Computed values

| Formula | Space group | expt. | Method | Result |
|---|---|---|---|---|
| CsBiF6 | R-3 | - | r²SCAN+rVV10 | theoretical band gap 3.92 eV |
| BaPdHg | P-6m2 | - | DFT-PBEsol | logarithmic mean energy of the phonons that couple 5.4 meV; product of λ and the phonons' mean square energy 19 meV² |
| BaAl2O(BO3)2 | R32 | - | DFT-r2SCAN | mean electron effective mass 0.55 electron masses |
| Lu1 Tc4 Zr1 | F-43m | - | DFT-r2SCAN | density 10.52 g/cm³; energy above competing phases 29 meV/atom; cohesive energy 6.13 eV/atom; states at Fermi level 1.14 per eV per atom |
| B1 Si3 Zr5 | P63/mcm | - | PBEsol, Reuss's bound at 300 K | Reuss bulk modulus at 300 K by PBEsol 142.3 GPa |
| tetragonal indium(II) telluride | - | InTe (Fm-3m): volume 29.22 Å³/atom (diffraction) | r²SCAN+rVV10 | volume 32.0 Å³ per atom |
| Cu4 Nb1 Pd1 | F-43m | - | DFT-PBE | volume 13.3 Å³ per atom |
| Y2Sc2Pb2C | I4/mmm | - | r²SCAN with spin-orbit coupling | inversion energy by r2SCAN (negative if inverted) -0.29 eV |
| osmium monoboride (OsB) | P-6m2 | - | r²SCAN+rVV10 | formation energy -0.26 eV per atom |
| Al2 Nb5 W1 Zr4 | Amm2 | - | linear response in LDA | largest Stoner factor 0.70 |
| Ca1 Mn1 P2 Zn1 | P2/m | - | DFT-r2SCAN | density-of-states mass of the electrons 1.71 mₑ; electron mass in the lightest direction 0.27 mₑ; electron mass in the heaviest direction 4.05 mₑ; electrons' distance to the next band at their edge 0.71 eV; density-of-states mass of the holes 1.10 mₑ; hole mass in the lightest direction 0.54 mₑ |
| Ni3Pd3Si2P | P-62m | - | DFT-r2SCAN | formation energy -0.59 eV per atom |
| Co1 Fe1 P5 S1 | C2/m | - | DFT-HSE06 | theoretical band gap 0.29 eV |
| Al1 Br3 Ca1 Te1 | P3m1 | - | r²SCAN+D3 | density 3.68 g/cm³; energy above competing phases 1 meV/atom |
| rhombohedral lead zirconium oxide | R3c | - | at 0 K, r²SCAN | largest clamped Pockels coefficient r 14.14 pm/V; largest clamped n³r 175.6 pm/V; clamped n³r over the permittivity along the field in the best direction 4.72 pm/V |
| Ca(SCN)Cl | Pnma | - | r²SCAN+rVV10 | static dielectric constant 7.7 |
| Hg2 O5 Si2 | C2 | - | DFT-HSE06 | theoretical least direct gap 4.66 eV; density 5.32 g/cm³; energy above competing phases 17 meV/atom |
| LiPbBiF8 | I-4 | - | DFT-r2SCAN | formation energy -2.48 eV per atom |
| Sr3Ca2SnS6 | Cmcm | - | DFT-HSE06 | theoretical least direct gap 1.25 eV |
| RbRhP | P4/nmm | - | r²SCAN+rVV10 | net magnetic moment 0.00 μB per atom |
| CsGeF3 | R3m | - | r²SCAN+rVV10 | density 4.29 g/cm³; cohesive energy 4.15 eV/atom |
| KLiNiF6 | F-43m | - | r²SCAN+U | shear modulus 19.1 GPa; Young's modulus 50 GPa |
| B2 Be1 Ir5 Mg2 | P4/mbm | - | a learned potential, quasi-harmonic to first order, on a structure that the potential relaxed and DFT didn't | mean linear thermal expansion at 300 K by a learned potential 7.8 10⁻⁶/K; mean linear thermal expansion from 300 to 1000 K by a learned potential 8.7 10⁻⁶/K; mean Grüneisen parameter at 300 K by a learned potential 1.89; thermal pressure coefficient at 300 K by a learned potential 5.48 MPa/K; thermal expansion along a at 300 K by a learned potential 7.9 10⁻⁶/K; thermal expansion along b at 300 K by a learned potential 7.9 10⁻⁶/K |
| Co1 Fe1 V1 | I4mm | - | DFT-r2SCAN | largest atomic moment 2.67 μB; magnetisation 0.94 T; size of the spin polarisation at Fermi level 47 % |